Simulation summary

| crystal | symmetry | case | functional | result | experimental value |
|---|---|---|---|---|---|
| SrCu$_{2}$Al | R-3m, no. 166 | - | r²SCAN | density 4.75 g/cm³; energy above competing phases -21 meV/atom; cohesive energy 3.55 eV/atom; states at Fermi level 0.44 per eV per atom | - |
| PuS$_{2}$(0001) | P-3m1, no. 164 | - | r2SCAN+rVV10 | work function 6.1 eV | - |
| Ti3Ge | I-4 | - | r²SCAN | density 5.36 g/cm³; energy above competing phases 15 meV/atom; cohesive energy 4.96 eV/atom; states at Fermi level 0.82 per eV per atom | - |
| Pd$_{3}$AgSn$_{4}$(10-10) | P6$_{3}$/mmc, no. 194 | - | r²SCAN | surface energy 0.9 J/m² | - |
| Fe$_{9}$Al | P4/mmm, no. 123 | - | r²SCAN | volume 12 Å³ per atom | - |
| CaSc$_{2}$O$_{4}$ | Cmcm, no. 63 | - | r²SCAN | volume 12 Å³ per atom | CaSc2O4 (Pnma): volume 11.80 Å³/atom (diffraction) |
| Cu$_{2}$TiO$_{3}$ | Pccm, no. 49 | - | r2SCAN+U | volume 15 Å³ per atom | - |
| BiCu2SbSe4 | Pmn21 | (103) surface | r2SCAN+D4 | surface energy 0.4 J/m² | - |